Calculated properties

PET-OMat-S (machine-learned potential) predicts that tetragonal InGa2Sb3 (No. 119) has a shear modulus (Hill average) of 22.51 GPa, a Young's modulus (Hill average) of 56.86 GPa, an elastic constant C11 of 72.81 GPa, an elastic constant C12 of 15.87 GPa, an elastic constant C13 of 30.64 GPa and an elastic constant C33 of 60.30 GPa.
MACE-MPA-0 (machine-learned potential) gives wurtzite AlP a shear modulus (Hill average) of 43.04 GPa, a Young's modulus (Hill average) of 111.7 GPa, an elastic constant C11 of 152.6 GPa, an elastic constant C12 of 69.28 GPa, an elastic constant C13 of 50.73 GPa and an elastic constant C33 of 180.5 GPa.
PET-MAD-S 1.6 (machine-learned potential) predicts that tetragonal AlSc2N3 (No. 139) has a shear modulus (Hill average) of 175.3 GPa, a Young's modulus (Hill average) of 407.5 GPa, an elastic constant C11 of 444.5 GPa, an elastic constant C12 of 42.40 GPa, an elastic constant C13 of 109.9 GPa and an elastic constant C33 of 398.4 GPa.
As measured, ZnO (P63mc) has a shear modulus of 45.6 GPa (polycrystal, 298 K). As measured, ZnO (wurtzite, P63mc) has a Young's modulus of 124 GPa. revPBE+D3(BJ) predicts that cubic ZnO (No. 216) has a shear modulus (Hill average) of 35.47 GPa, a Young's modulus (Hill average) of 97.75 GPa, an elastic constant C11 of 155.5 GPa, an elastic constant C12 of 122.6 GPa and an elastic constant C44 of 59.02 GPa.
Experiment gives CdS (hexagonal, P63mc) a shear modulus of 15 GPa (293 K, polycrystal average from single-crystal data) and a Young's modulus of 42 GPa (polycrystal, 293 K). DFT-r2SCAN predicts that hexagonal CdS (No. 186) has a shear modulus (Hill average) of 17.00 GPa, a Young's modulus (Hill average) of 46.64 GPa, an elastic constant C11 of 84.92 GPa, an elastic constant C12 of 52.74 GPa and an elastic constant C13 of 43.73 GPa.
As measured, AuCu3 (Pm-3m) has a C11 of 190.7 GPa (fcc, single crystal, ordered), a C12 of 138.3 GPa (fcc, single crystal, ordered) and a C44 of 66.3 GPa (single crystal). As measured, AuCu3 (fcc, Fm-3m) has a Young's modulus of 114.74 GPa (polycrystal). PET-OMat-S (machine-learned potential) predicts that L12 AuCu3 (No. 221) has a shear modulus (Hill average) of 41.56 GPa, a Young's modulus (Hill average) of 113.5 GPa, an elastic constant C11 of 173.1 GPa, an elastic constant C12 of 125.6 GPa and an elastic constant C44 of 60.42 GPa.
SevenNet-l3i5 (machine-learned potential) gives Ga3AlSb2As2 (P-4m2) a shear modulus (Hill average) of 23.61 GPa, a Young's modulus (Hill average) of 61.45 GPa, an elastic constant C11 of 84.52 GPa, an elastic constant C12 of 28.85 GPa, an elastic constant C13 of 40.20 GPa and an elastic constant C33 of 76.53 GPa.
DFT-r2SCAN gives GaAlP2 (P3m1) a shear modulus (Hill average) of 53.20 GPa, a Young's modulus (Hill average) of 133.1 GPa, an elastic constant C11 of 167.0 GPa, an elastic constant C12 of 57.55 GPa and an elastic constant C13 of 39.49 GPa.
DFT-PBE gives tetragonal Al2PAs (No. 115) (at the lattice parameters of Ga2PAs) a shear modulus (Hill average) of 43.33 GPa, a Young's modulus (Hill average) of 108.7 GPa, an elastic constant C11 of 139.8 GPa, an elastic constant C12 of 27.81 GPa and an elastic constant C13 of 53.61 GPa.
DFT-PBEsol gives cubic perovskite PbSnO3 a shear modulus (Hill average) of 86.35 GPa, a Young's modulus (Hill average) of 220.1 GPa, an elastic constant C11 of 293.4 GPa, an elastic constant C12 of 97.55 GPa and an elastic constant C44 of 79.38 GPa.
When MgF2 (P42/mnm) is measured, the Young's modulus is 138 GPa (298 K) and the Poisson's ratio is 0.27. When MgF2 (rutile, P42/mnm) is measured, the shear modulus is 54.31 GPa (single crystal, 298 K, Hill average from single-crystal constants, ultrasonic pulse), the longitudinal speed of sound is 7.4 km/s (polycrystal) and the transverse speed of sound is 4.164 km/s (polycrystal, 298 K, ultrasonic pulse). DFT-PBEsol predicts that MgF2 (Pbcn) has a shear modulus (Hill average) of 48.25 GPa, a Young's modulus (Hill average) of 123.7 GPa, a highest zone-centre vibration of the computed cell of 508.5 cm⁻¹, a Poisson's ratio (Hill average) of 0.282, a longitudinal speed of sound in a polycrystal of 7.069 km/s and a transverse speed of sound in a polycrystal of 3.893 km/s.
DFT-PBEsol gives ThHf2O6 (C2/m) a shear modulus (Hill average) of 61.38 GPa, a Young's modulus (Hill average) of 161.3 GPa, a Poisson's ratio (Hill average) of 0.314, a longitudinal speed of sound in a polycrystal of 5.062 km/s and a transverse speed of sound in a polycrystal of 2.637 km/s.
SevenNet-l3i5 (machine-learned potential) gives orthorhombic NiAuSn8 (No. 21) a shear modulus (Hill average) of 8.30 GPa, a Young's modulus (Hill average) of 23.49 GPa, a Poisson's ratio (Hill average) of 0.415, a longitudinal speed of sound in a polycrystal of 2.656 km/s, a transverse speed of sound in a polycrystal of 1.014 km/s and an elastic Debye temperature of 117.5 K.
MACE-MPA-0 (machine-learned potential) gives orthorhombic Hf3MoN2 (No. 44) a shear modulus (Hill average) of 82.38 GPa, a Young's modulus (Hill average) of 215.6 GPa, a Poisson's ratio (Hill average) of 0.308, a longitudinal speed of sound in a polycrystal of 4.906 km/s, a transverse speed of sound in a polycrystal of 2.583 km/s and an elastic Debye temperature of 350.4 K.
PET-MAD-S 1.6 (machine-learned potential) predicts that cubic NbMo (No. 221) has a shear modulus (Hill average) of 60.88 GPa, a Young's modulus (Hill average) of 161.0 GPa, an elastic constant C11 of 269.9 GPa, an elastic constant C12 of 91.36 GPa, an elastic constant C44 of 46.91 GPa and a Poisson's ratio (Hill average) of 0.322.
In experiments on ZnS (P63mc), the shear modulus is 33.3 GPa (single crystal), the Young's modulus is 87.3 GPa (single crystal), the C11 is 122 GPa (single crystal, ultrasonic), the C12 is 59 GPa (single crystal, ultrasonic), the C13 is 50.9 GPa and the C33 is 140 GPa (single crystal, ultrasonic). PET-OMat-S (machine-learned potential) predicts that wurtzite ZnS (No. 186) has a shear modulus (Hill average) of 34.83 GPa, a Young's modulus (Hill average) of 90.17 GPa, an elastic constant C11 of 122.9 GPa, an elastic constant C12 of 54.39 GPa, an elastic constant C13 of 41.34 GPa and an elastic constant C33 of 138.3 GPa.